We ran HSE on Zn₂TlRbSb₂ (space group P3̄m1, No. 164) (remark: doubtful: it includes the strain energy of another functional's geometry) and found that its enthalpy of formation is -0.3 eV/atom. When Ti₃N₂ (space group R3̄c, No. 167) is calculated with MACE-MPA-0 (machine-learned potential), the enthalpy of formation is -1.5 eV/atom. We ran r²SCAN on Mg2Ag3Cd3 (space group P-6m2) and found that its enthalpy of formation is -0.1 eV/atom. When ReSnSe₄ (space group C2/m, No. 12) is calculated with r²SCAN, the density of states within about 0.2 eV of the Fermi energy is 0.415 states/eV per atom, the spin polarization near the Fermi level is 36.32 % and the highest spin moment of any atom is 1.867 μB. We ran PET-OMAD-S (machine-learned potential) on TiHfAsSb (space group P3m1, No. 156) (38% unlike-species pairs, P3m1 ordering) and found that its polycrystalline shear wave velocity is 2.473 km/s and its Θ_D (elastic) is 303.0 K. We ran r²SCAN on KAlSe2 (space group I4/mcm) (-1.2% biaxial strain in the (001) plane) and found that its theoretical minimum vertical band gap is 3.678 eV. We ran r²SCAN on Zn₇Mn₆ (space group R3̄m, No. 166) (remark: not the ground state) and found that its density of states within about 0.4 eV of the Fermi energy is 0.534 states/eV per atom, its spin polarization near the Fermi level is -46.93 %, its G_Hill is 48.66 GPa, its VRH Young's modulus is 124.1 GPa, its C11 is 157.8 GPa and its C12 is 57.30 GPa. We ran PET-OMAD-S (machine-learned potential) on Ti₂WSi₂C₅ (space group R3m, No. 160) and found that its bulk modulus K is 193 GPa. We ran WC on Hf₂S₃ (space group C2/m, No. 12) and found that its density of states within about 0.2 eV of the Fermi energy is 0.398 states/eV per atom. When C₂₀H₁₂N₄NiS₈ (space group P1̄, No. 2) (pressurized to 2 GPa) is calculated with HISS, the total magnetic moment per atom is 0.0 μB/atom. When zinc-blende ZnSe is calculated with WC, the G_Hill is 28.57 GPa, the VRH Young's modulus is 74.98 GPa, the C11 is 90.09 GPa, the C12 is 54.84 GPa and the C44 is 39.49 GPa. Measurements on it find a shear modulus of 29.1 GPa, a Young's modulus of 71 GPa (Kodak Irtran 4), a C11 of 89.5 GPa (zinc blende), a C12 of 48.8 GPa (cubic, 293 K) and a C44 of 44 GPa (cubic, 293 K). When Fe6CoPt2Ru (space group P4mm) is calculated with SevenNet-0 (machine-learned potential), the minimum optical phonon frequency ω_min at the Γ point (imaginary modes negative) is 45.86 1/cm. When Bi₃Tl₃Te₅Se (space group Cm, No. 8) is calculated with PET-OMAD-S (machine-learned potential), the minimum optical phonon frequency ω_min at the Γ point (imaginary modes negative) is 26.24 1/cm. When MgSc2GeO6 (space group R3) (on the lattice of MgSc2HfO6) is calculated with MACE-MPA-0 (machine-learned potential), the G_Hill is 68.26 GPa, the VRH Young's modulus is 168.0 GPa, the C11 is 227.4 GPa, the C12 is 81.99 GPa, the C13 is 36.15 GPa and the C33 is 186.6 GPa. We ran r²SCAN on CoNiSn (space group P-62m) and found that its density is 9.524 g/cc, its mean NN distance is 2.527 Å, its length of lattice vector a is 7.031 Å, its unit-cell parameter c is 2.888 Å and its mean distance between the cobalt site and the 13 closest atoms is 2.742 Å. When Ta4W5 (space group I4/mmm) is calculated with GGA-PBEsol, the bulk modulus K is 268 GPa. When SnPbNa₂O₄ (space group P6̄m2, No. 187) is calculated with GGA-PBEsol, the density of states within about 0.2 eV of the Fermi energy is 0.106 states/eV per atom. When BaScGeF (space group P4/nmm) is calculated with r²SCAN, the theoretical minimum vertical band gap is 0.937 eV. When GeSi12C (space group R3m) (+0.5% biaxial strain in the (0001) plane) is calculated with r²SCAN, the density of states within about 0.4 eV of the Fermi energy is 0.042 states/eV per atom, the E(ε) − E(0) is 0.654 meV/atom and the ⟨σ_∥⟩ (tension positive) is 1.117 GPa. We ran GGA-PBEsol on Au₆CrHf (space group P4/mmm, No. 123) (remark: not the ground state) and found that its density of states within about 0.2 eV of the Fermi energy is 0.621 states/eV per atom, its spin polarization near the Fermi level is 2.42 %, its highest spin moment of any atom is 3.754 μB, its magnetocrystalline anisotropy per atom (positive favours an easy axis over an easy plane) is 0.072 meV/atom, its magneto-crystalline anisotropy energy (MAE) per volume (positive values favour an easy axis) is 0.664 MJ/m³ and its element-resolved orbital moment for the most magnetic element is -0.033 μB. We ran GGA-PBEsol on cubic double perovskite TaAlSr₂O₆ and found that its threshold energy for strong absorption (10 per micrometer) is 4.379 eV, its reflectivity at 589 nm is 14.86 %, its real part of the complex refractive index at 589 nm is 2.254, its extinction coefficient k at 589 nm is 0.000 and its real part of the complex refractive index at 193 nm is 1.978. We ran TM on Ag₂BaAs₂ (space group I4/mmm, No. 139) (pressurized to 1 GPa) and found that its theoretical band-gap energy is 0.0 eV. When Au₄AgPt₂Ru (space group R3̄m, No. 166) is calculated with MACE-MPA-0 (machine-learned potential), the enthalpy of formation is 0.2 eV/atom. When B₆As₅Sb (space group Cm, No. 8) (+2% biaxial strain in (001), no Poisson relaxation) is calculated with GLLB-SC, the CBM effective mass is 0.30 m_e. We ran PET-MAD-S 1.6 (machine-learned potential) on rhombohedral AgSbTe₂ and found that its G_Hill is 18.57 GPa, its VRH Young's modulus is 49.23 GPa, its relative energy vs. the Cmmm polymorph is -87.33 meV/atom, its VRH Poisson's ratio is 0.326, its longitudinal acoustic velocity (polycrystalline average) is 3.191 km/s and its polycrystalline shear wave velocity is 1.622 km/s. In experiments on AgSbTe2 (alloy, Fm-3m), the longitudinal speed of sound is 2.758 km/s (97% dense, ultrasonic pulse-echo) and the transverse speed of sound is 1.629 km/s (97% dense, ultrasonic pulse-echo). We ran LDA on PbSrH₂O₂ClBr (space group P3m1, No. 156) (uniaxially strained by +0.8% along [112̄0]) and found that its CBM effective mass is 0.44 m_e. We ran vdW-DF3-opt2 on ZnTlSbBr₆ (space group P312, No. 149) and found that its enthalpy of formation is -0.9 eV/atom. We ran GGA-PBEsol on AlZnMg₂ (space group P6₃/mmc, No. 194) and found that its density of states within about 0.2 eV of the Fermi energy is 0.336 states/eV per atom. We ran GGA-PBEsol on InAgS₂ (space group R3̄m, No. 166) and found that its mean atomic volume is 19 A^3/atom. In experiments on it, the volume is 19.76 Å³/atom (diffraction). When FeMnO₂F₂ (space group Pmc2₁, No. 26) is calculated with r²SCAN, the theoretical k-mesh bandgap (can be wider than the actual bandgap, values under 0.1 eV given as 0) is 0.00 eV. When Fe₃MnGe₄ (space group R3, No. 146) is calculated with r²SCAN (remark: doubtful: it includes the strain energy of another functional's geometry), the enthalpy of formation is 0.1 eV/atom. When Pb3Zn3S2Te4 (space group P4mm) (on the lattice of Pb3Cd3S2Te4) is calculated with vdW-DF2, the density of states within about 0.4 eV of the Fermi energy is 0.362 states/eV per atom.